orthorhombic Ca2 Co1 N2 Pt1 (Pmmm) by HSE06 → N(E) within ~0.4 eV of EF 0.266 states/eV per atom, ω_max(Γ) of the simulation cell 978.9 1/cm
AlB2-type magnesium diboride by LDA → N(E) within ~0.4 eV of EF 0.226 states/eV per atom, GH 127.4 GPa, Young's modulus (Voigt–Reuss–Hill average) 302.4 GPa, elastic stiffness c11 447.1 GPa, elastic stiffness c12 64.31 GPa, elastic stiffness c13 49.37 GPa [experiment: shear modulus 115.6 GPa (polycrystal, 295 K, resonant ultrasound spectroscopy), Young's modulus 385 GPa (single crystal, 60 mN load, inclusion grains in sintered sample, nanoindentation)]
V3CN2 (Ima2), on the lattice of Ta3CN2 by LDA → N(E) within ~0.4 eV of EF 0.463 states/eV per atom
Sr3CaRu4P4 (I4mm) by PBEsol → N(E) within ~0.4 eV of EF 0.556 states/eV per atom, GH 34.54 GPa, Young's modulus (Voigt–Reuss–Hill average) 81.78 GPa, ω_max(Γ) of the simulation cell 386.4 1/cm, Poisson's ratio (Voigt–Reuss–Hill average) 0.184, vL (polycrystal) 4.195 km/s
orthorhombic Mg1 Rh2 W1 (Cmmm) by optB88-vdW → N(E) within ~0.4 eV of EF 0.610 states/eV per atom
tetragonal Mo2 Ni1 Pt1 Ti8 (I4/mmm) by PBEsol → N(E) within ~0.4 eV of EF 1.279 states/eV per atom, ω_max(Γ) of the simulation cell 289.6 1/cm
orthorhombic Ag1 Cu3 Nb6 (Amm2) by PBEsol (remark: doubtful: it relaxed to a cell whose proportions differ from the given one's by over 8%) → N(E) within ~0.4 eV of EF 0.607 states/eV per atom, GH 63.85 GPa, Young's modulus (Voigt–Reuss–Hill average) 170.6 GPa, ω_max(Γ) of the simulation cell 251.7 1/cm, ΔE_mix vs. I4/mmm Nb₃Cu₂ and I4/mmm Nb₃Ag₂ 15.76 meV/atom, Poisson's ratio (Voigt–Reuss–Hill average) 0.336
monoclinic Ag1 Nb8 Pd3 (C2/m) by r²SCAN+SOC → N(E) within ~0.4 eV of EF 0.689 states/eV per atom, ΔE_mix vs. Fmmm Nb₂Pd and Fmmm Nb₂Ag -0.630 meV/atom
orthorhombic Ga1 Hf3 Rh6 Zn2 (Immm) by vdW-DF-cx → N(E) within ~0.4 eV of EF 0.470 states/eV per atom
orthorhombic Ge1 Ni8 Sn1 Y2 (Immm) by PBEsol → N(E) within ~0.4 eV of EF 0.737 states/eV per atom, GH 68.58 GPa, Young's modulus (Voigt–Reuss–Hill average) 179.6 GPa, ω_max(Γ) of the simulation cell 324.0 1/cm, ΔE_mix vs. Cmmm YNi₄Sn and Cmmm YNi₄Ge 6.821 meV/atom, Poisson's ratio (Voigt–Reuss–Hill average) 0.309
orthorhombic Ag1 Cu1 Hf2 (Cmm2) by PBEsol → N(E) within ~0.4 eV of EF 0.512 states/eV per atom, ω_max(Γ) of the simulation cell 173.5 1/cm, ΔE_mix vs. P4/nmm HfCu and P4/nmm HfAg 15.71 meV/atom
orthorhombic In3 Pd1 Pt2 Zn3 Zr3 (Imm2) by LDA → N(E) within ~0.4 eV of EF 0.383 states/eV per atom
GaAl2AsN2 (P3m1) by r2SCAN → N(E) within ~0.4 eV of EF 0.114 states/eV per atom
monoclinic S1 Si1 Y2 (C2/m) by PBEsol → N(E) within ~0.4 eV of EF 0.253 states/eV per atom, ω_max(Γ) of the simulation cell 315.8 1/cm
orthorhombic Bi1 Sb1 Ti2 Zr2 (Cmcm) by r2SCAN → N(E) within ~0.4 eV of EF 0.936 states/eV per atom, ω_max(Γ) of the simulation cell 257.0 1/cm
Rh3Ga (Fmmm) by WC → N(E) within ~0.4 eV of EF 0.890 states/eV per atom
magnesiocoulsonite (MgV₂O₄) by r²SCAN+D3(BJ)-ATM (remark: not the ground state) → N(E) within ~0.4 eV of EF 0.511 states/eV per atom, spin polarisation near the Fermi level 99.44 %, max. atomic spin moment ms 1.644 μ_B [experiment: ordered moment 0.47 μB (for V, the component along c, at a low temperature, by neutron diffraction, on a single crystal)]
La6BiSe12 (R-3) by AM05 → N(E) within ~0.4 eV of EF 0.387 states/eV per atom
monoclinic Hf5 S4 Zr3 (Cm) by optB88-vdW → N(E) within ~0.4 eV of EF 0.376 states/eV per atom
tetragonal Mn1 Pb1 Rb2 S4 (I-42m) by PBEsol (remark: not the ground state; doubtful: it relaxed to a cell whose proportions differ from the given one's by over 8%) → N(E) within ~0.4 eV of EF 0.528 states/eV per atom, ω_max(Γ) of the simulation cell 361.0 1/cm, max. atomic spin moment ms 2.597 μ_B
rhombohedral Al5 Mo1 (R-3c) by AM05 → N(E) within ~0.4 eV of EF 0.273 states/eV per atom
monoclinic Pd1 Pt1 S1 Te3 (Cm) by r²SCAN+D3(BJ) → N(E) within ~0.4 eV of EF 0.421 states/eV per atom, ω_max(Γ) of the simulation cell 248.6 1/cm
Sc4TiVPd6 (C2/m) by PBEsol+SOC → N(E) within ~0.4 eV of EF 0.932 states/eV per atom, max. atomic spin moment ms 2.304 μ_B, maximum on-site orbital magnetic moment (absolute value) 0.022 μ_B
BaSrIn2Al2 (P4mm) by r²SCAN+D3(BJ)+SOC → N(E) within ~0.4 eV of EF 0.275 states/eV per atom
Cu2SnGeAs4 (I-4) by PBEsol → N(E) within ~0.4 eV of EF 0.429 states/eV per atom, GH 14.75 GPa, Young's modulus (Voigt–Reuss–Hill average) 41.46 GPa, ω_max(Γ) of the simulation cell 252.1 1/cm, ΔE_mix vs. I-42d CuGeAs₂ and I-42d CuSnAs₂ 2.452 meV/atom, Poisson's ratio (Voigt–Reuss–Hill average) 0.405
rhombohedral Hf2 Ir1 Ti3 (R-3m) by HISS → N(E) within ~0.4 eV of EF 0.974 states/eV per atom
YSc5C4 (C2/m) by HISS → N(E) within ~0.4 eV of EF 0.225 states/eV per atom, ΔE_mix vs. P-3m1 Y₃C₂ and P-3m1 Sc₃C₂ 35.43 meV/atom
A15 Nb₃In by PBEsol → N(E) within ~0.4 eV of EF 1.329 states/eV per atom
monoclinic Cd2 Ge1 Se6 Sn3 (C2/m) by r2SCAN → N(E) within ~0.4 eV of EF 0.142 states/eV per atom, ω_max(Γ) of the simulation cell 148.7 1/cm
ZrTaC2 (P-3m1) by r2SCAN → N(E) within ~0.4 eV of EF 0.237 states/eV per atom
tetragonal Hf2 Pb1 (I4/mcm) by PBEsol → N(E) within ~0.4 eV of EF 0.464 states/eV per atom
monoclinic N3 Nb3 P1 Ta1 (Cm) by MS0 → N(E) within ~0.4 eV of EF 0.111 states/eV per atom